ZrSn2S6 [P-31m, trigonal]; HSE06+D3(BJ); computed maximum bandgap in the neighbourhood of the Fermi energy 1.413 eV; computed E_gap (HOMO-LUMO) 1.413 eV
chalcopyrite CuAlSe2, substitutional Hg on the Al site (HgAl), 1 in 8; AM05 (remark: doubtful: it includes the strain energy of another functional's geometry); substitution energy 1.81 eV
CoPt4Ni3Si4 [Pm], neutral Si vacancy (next to 2 Co, 4 Ni and 3 Pt), 24-atom cell, from the pure elements; r²SCAN+SOC (remark: doubtful: it includes the strain energy of another functional's geometry); E_f 2.79 eV
LaZrSi(100) [P4/nmm, tetragonal], 6.4 Å film; PET-MAD-S 1.6 (machine-learned potential); surface formation energy 1.40 J/m2
Y8GeP3Te4 [R-3m, rhombohedral], neutral missing Y atom (VY) (next to 1 Ge, 2 P and 3 Te), 32-atom cell, from the pure elements; r2SCAN meta-GGA (remark: doubtful); E_f 3.40 eV
GdSi [Pnma, orthorhombic]; DFT (PBEsol); average volume per atom 21.5 Å³/atom; vs experiment: volume 22.12 Å³/atom (diffraction)
MgZn2V2O8 [C2/m, monoclinic]; r²SCAN+D3(BJ)-ATM; reciprocal of the direction-averaged inverse hole effective mass 1.460 mₑ; ω_max(Γ) of the simulation cell 868.1 cm^-1; ΔH_mix relative to Mg3V2O8 (R-3m) and Zn3V2O8 (R-3m) -1.515 meV atom⁻¹
Ba4PI5 [P-1], Te substituting for I (site 3 of 3), 1 in 15; r2SCAN meta-GGA (remark: doubtful: the cells may differ in a second way, such as a distortion that only some of them made, so their differences needn't come from the stated change); average of the 3 shortest interatomic distances from the doping site 3.336 Å; relative change in mean atomic volume -3.434 %
Ta3W4Cr [P4/mmm]; DFT (PBEsol); lowest optical phonon frequency at Γ (imaginary shown as negative) 55.37 cm^-1
Pd8Zn2As(001) [Immm, orthorhombic], 13.2 Å film; r²SCAN+SOC (remark: doubtful: it includes the strain energy of another functional's geometry); surface formation energy 1.42 J/m2
MoCoNi2, (001)-oriented slab, about 8 Å thick ({0001} on the underlying hexagonal axes); HSE06 hybrid DFT; workfunction 5.15 eV
Hf5ZrC6 [P-3m1, trigonal], neutral missing Hf atom (VHf) (site 1 of 3), 36-atom cell; DFT (PBEsol); DOS within ~0.4 eV of EF 0.291 states/eV per atom
IrCo5(10-10) [P-62m, hexagonal], 3.8 Å film; r2SCAN meta-GGA; DOS within ~0.2 eV of EF 0.706 states/eV per atom; spin polarisation near the Fermi level -62.61 %; maximum local spin moment 2.225 μB
Cu5Al2Si [I4/mmm, tetragonal]; optB86b-vdW (remark: doubtful: it includes the strain energy of another functional's geometry); ΔEf -0.08 eV per atom
Nb3Si2 [P4/mbm, tetragonal], substitutional Zn on the Nb site (ZnNb) (6-fold site), 1 in 18; GAM (remark: doubtful: it includes the strain energy of another functional's geometry); substitution energy 3.07 eV
Ti2RuSi2 [P4/mbm, tetragonal]; DFT (PBEsol); DOS within ~0.4 eV of EF 0.692 states/eV per atom
rock-salt SnSe [Fm-3m], Tl substituting for Sn, 1 in 16; N12 (remark: doubtful); substitution energy 0.18 eV
BaLaAlS4 [P21/m], Gd substituting for La, 1 in 4; HISS; computed maximum bandgap in the neighbourhood of the Fermi energy 3.051 eV; computed E_gap (HOMO-LUMO) 3.051 eV; net spin magnetisation per cell 7 μB; maximum local spin moment 7.021 μB
YNi3Si2 [P6/mmm, hexagonal]; DFT (PBEsol); B0 167 GPa
RhPCl2 [P3m1, trigonal], two-dimensional (2D) nanosheet, 1 layer; rVV10; ΔEf -0.81 eV per atom
Pd9Ni2Te [P4/mmm, tetragonal], substitutional Mn on the Pd site (MnPd) (site 2 of 4), 1 in 18; r2SCAN meta-GGA (remark: doubtful: the cells may be in different spin or electronic states, so their differences needn't come from the stated change); DOS within ~0.4 eV of EF 0.838 states/eV per atom; spin polarisation near the Fermi level -32.17 %; net spin magnetisation per cell 11.99 μB; maximum local spin moment 4.203 μB
In5GaPSb5 [Cm, monoclinic], substitutional Ge on the In site (GeIn) (site 1 of 5), 1 in 15; DFT (PBEsol); computed E_gap (HOMO-LUMO) 0.000 eV
Hf6NiSe2(10-10) [P-62m, hexagonal], 12.7 Å film; HSE06 hybrid DFT; workfunction 3.87 eV
Ca2Pt3InGa4 [C222, orthorhombic], substitutional Ge on the Ga site (GeGa) (site 1 of 3), 1 in 12; r2SCAN meta-GGA; a-axis length 5.999 Å; b-axis lattice constant 5.994 Å; c-axis lattice parameter 10.89 Å; average of the 4 shortest interatomic distances from the doping site 2.507 Å; relative change in mean atomic volume 0.120 %